With r2SCAN, we obtain for the (100) surface of Hf4C2N (C2/m) a surface energy per unit area of 2.51 J m⁻².
With r²SCAN+U, we obtain for Ni4O(PO4)2 (P21/c) (remark: the magnetic order is undecided) a largest atomic magnetic moment of 1.72 Bohr magnetons, a net magnetization of 0.30 T and an energetic preference for ferromagnetism over the lowest-lying alternative ordering of -5 meV per magnetic atom.
Calculations on ordered chalcopyrite ZnSnP2 with AMSET without the carriers' screening of phonons (r²SCAN's bands fitted to HSE06's, with spin-orbit coupling) yield a μh (AMSET, 600 K) of 86 cm²/(V s), a p-type PF_max (AMSET, 600 K) of 52.3 μW/(cm K²), a S (AMSET, p = 10¹⁹ cm⁻³, T = 600 K) of 420 μV/K, a maximum p-type thermoelectric figure of merit at 600 K (assumed κL) of 1.31, a hole drift mobility along the second-best axis at T = 600 K from AMSET of 87 cm²/(V s) and a hole POP scattering rate at 600 K (undoped crystal) of 37.8 per ps.
With HSE06, we obtain for SrHBr (P4/nmm) a theoretical energy gap of 4.79 eV.
Calculations on AgGe2Te3 (Immm) with r²SCAN+rVV10 yield a ρ_calc of 6.99 g/cm³, a decomposition energy ΔEd (compound minus competing phases) of 24 meV atom⁻¹, a cohesive energy Ec of 3.18 eV/atom and an electronic density of states at the Fermi level N(EF) of 0.41 per eV per atom.
With r2SCAN, we obtain for Os2Be2Al (P4/mbm) an atomic volume of 11.1 Å³ per atom.
With r2SCAN, we obtain for the (032) surface of ordered MgGe0.5Si0.5N2 (Pc) (remark: may be polar) a surface energy per unit area of 2.19 J m⁻².
With phonons at Γ and the response to a field (r²SCAN), we obtain for ZnGeAsP (I212121) a total (electronic + ionic) dielectric constant passed to AMSET of 13.4 and an effective POP energy of 38 meV.
With r2SCAN, we obtain for ceria (CeO2) an average sound velocity vm of 3.65 km s⁻¹, a maximum sound velocity over all directions of 7.15 km s⁻¹, a minimum sound velocity over all directions of 2.79 km s⁻¹, a characteristic acoustic impedance of the polycrystalline material of 45.9 MRayl and a κ_min (Cahill, 300 K) of 1.09 W m⁻¹ K⁻¹.
With r²SCAN+rVV10, we obtain for Fe5GeB2 (I4/mcm) a largest atomic magnetic moment of 2.62 Bohr magnetons, a net magnetization of 1.67 T, a magnitude of the spin polarisation of the Fermi-level density of states of 42 % and an energetic preference for ferromagnetism over the lowest-lying alternative ordering of 24 meV per magnetic atom.
Calculations on BaTi2O5 (Cmcm) with TASK yield a theoretical energy gap of 2.91 eV. In experiments on BaTi2O5 (C2), the optical gap is 3.4 eV (roughly, at an unstated temperature, from the optical absorption edge, on a single crystal).
With r2SCAN, we obtain for YHf3N4 (R-3m) an elastic shear modulus of 163 GPa and a Young's modulus of 403 GPa.